Compound  Symmetry  System  Functional  Shear modulus G [GPa]  Young's modulus [GPa]  experiment
ZrPdSi  Pnma  -  DFT (r2SCAN)  98  246  -
B20 rhenium monosilicide  -  -  DFT (r2SCAN)  99.3  265  -
TlAgCdSe$_2$  P$\bar{3}$m1  -  r2SCAN+rVV10  10.8  29.4  -
GdIr$_2$Pt$_3$  P6/mmm  -  DFT (r2SCAN)  87  231  -
YAu$_6$Cd  P4/mmm  -  DFT-PBE  19  53  -
molybdenum boron carbide  Cmcm  -  DFT-PBE  187  469  Young's modulus = 460 GPa (orthorhombic)
Fe3Al2Si3O12  Ia-3d  -  r2SCAN+U  96  245  shear modulus = 92.1 GPa (polycrystal, ultrasonic), Young's modulus = 241.8 GPa (almandine)
TiVO$_4$  Pmn2$_1$  -  DFT (r2SCAN)  101  263  -
Pd3Si  Pnma  -  DFT-PBE  43.2  119  -
nickel beryllide  Fd$\bar{3}$m  -  DFT (r2SCAN)  43.4  121  NiBe (B2, Pm-3m): Young's modulus = 186 GPa
AcTaO4  I41/a  -  DFT (r2SCAN)  32  88  -
AuSbTe  P63mc  no spin  r2SCAN+rVV10  24  64  -
LaYNiZn$_3$  Cm  -  DFT-PBE  16  44  -
HoLuS$_2$  R$\bar{3}$m  -  DFT-PBE  42  111  -
MnBe$_3$  P4/mmm  -  DFT (r2SCAN)  120  272  -
ZrCoGeO  P4/nmm  -  DFT (r2SCAN)  77  200  -
GdZnAl  P6$_3$/mmc  -  DFT (r2SCAN)  55  132  -
NaAlSi  P4/nmm  -  DFT (r2SCAN)  28  69  -
LaCuIn  P$\bar{6}$2m  -  DFT (r2SCAN)  31  81  -
tantalum oxide nitride  Pnma  -  DFT (r2SCAN)  85  233  -
Hf$_6$OsSb$_2$  P$\bar{6}$2m  -  DFT (r2SCAN)  62  162  -
NaAl$_2$F$_7$  Cmcm  -  DFT (r2SCAN)  54.9  138  -
TiMnSb$_2$  P$\bar{3}$m1  -  DFT-PBE  40  101  -
Ir$_2$InBi$_2$  P6$_3$/mmc  -  DFT (r2SCAN)  32  89  -